DFT results

HfZr2N3 (P-3m1) by LDA => theoretical VBM–CBM gap 0.0 eV
platinum ditelluride, two-dimensional structure by HSE06 => theoretical VBM–CBM gap 1.1 eV
lanthanum lutetium oxide (P63/mmc), constrained to the YLuO3 lattice by HSE06 => theoretical VBM–CBM gap 5.1 eV [expt.: LaLuO3 (Pnma): optical gap 5.6 eV (at an unstated temperature, on a single crystal)]
HfSnSe4 (P-3m1), at 3 GPa by HSE06 (remark: doubtful: the k-points may have missed a band edge, or a crossing of bands) => theoretical VBM–CBM gap 0.6 eV
copper disulphide (P63/mmc) by PBE+D3(BJ) => theoretical VBM–CBM gap 0.0 eV [expt.: CuS2 (Pa-3): band gap 0 eV (a metal, no gap)]
TiSn2S6, two-dimensional structure by HSE06 => theoretical VBM–CBM gap 1.4 eV
Pb2Si2Ge3C (Fmm2) by WC => theoretical VBM–CBM gap 0.0 eV
tin dibromide, two-dimensional structure by PW91 => theoretical VBM–CBM gap 2.2 eV